DFT results

[SevenNet-0 (machine-learned potential)] MgO7Si2Ti in C2: cell volume per atom = 11.1 Å^3/atom
[r2SCAN+D3(BJ)] ReF6 in R-3: cell volume per atom = 14.0 Å^3/atom
[PET-OMAD-S (machine-learned potential)] Hf2Pb in I4/mcm: cell volume per atom = 22.7 Å^3/atom
[r2SCAN] In3S2Te2 in C2/m: cell volume per atom = 26.8 Å^3/atom
[r2SCAN+D3(BJ)] Bi2S4Sr in R3m, R3m-type order, 20% pairs of dissimilar atoms: cell volume per atom = 26.0 Å^3/atom
[r2SCAN] InPt2Y2 in P4/mbm, (001) in-plane biaxial strain of +3%: cell volume per atom = 22.7 Å^3/atom
[SevenNet-l3i5 (machine-learned potential)] Ag3S4TlZr in P-43m, (001) in-plane biaxial strain of -0.5%: cell volume per atom = 28.4 Å^3/atom
[HSE06] AlCoCuNi in Pmmm (remark: doubtful): cell volume per atom = 12.0 Å^3/atom
[r2SCAN+D3(BJ)] C7H4BrNO in P21, at 2 GPa: cell volume per atom = 10.2 Å^3/atom; vs experimental value: C7H4BrNO (P21) at ambient pressure: volume 11.71 Å³/atom (100 K, diffraction)
[MACE-MPA-0 (machine-learned potential)] UNi2In in Fm-3m: cell volume per atom = 17.6 Å^3/atom
[HSE06] Cr6InP in Pm-3: cell volume per atom = 12.2 Å^3/atom
[SevenNet-l3i5 (machine-learned potential)] In7Mg in Fm-3m: cell volume per atom = 26.7 Å^3/atom